{"formula": "C16H38I2N4O2", "sg": "P-1", "xc": "r²SCAN+rVV10", "elastic constant (C44) [GPa]": 8.4, "elastic constant (C55) [GPa]": 7.3, "elastic constant (C66) [GPa]": 6.6, "elastic constant (C14) [GPa]": 0.9, "elastic constant (C15) [GPa]": -1.1, "elastic constant (C16) [GPa]": -1.1}
{"formula": "Ca3Pt4Cd8", "sg": "Fm-3m", "experimental value": "volume = 20.55 Å³/atom (293 K, diffraction)", "xc": "r2SCAN", "volume [Å³ per atom]": 20.7}
{"formula": "LiCu2O2", "sg": "Pnma", "xc": "r2SCAN", "gap slope with pressure [meV/GPa]": 4.5, "theoretical gap slope with log volume [eV]": -0.45, "theoretical least direct gap slope with log volume [eV]": -0.53, "log moment slope with log volume": 0.06, "hydrostatic bulk modulus [GPa]": 99.9}
{"formula": "CrFeNi6", "sg": "P4/mmm", "xc": "r2SCAN", "nearest neighbours (Fe–Ni) [Å]": 2.47, "nearest neighbours (Ni–Ni) [Å]": 2.47, "nearest neighbours (Cr–Ni) [Å]": 2.50}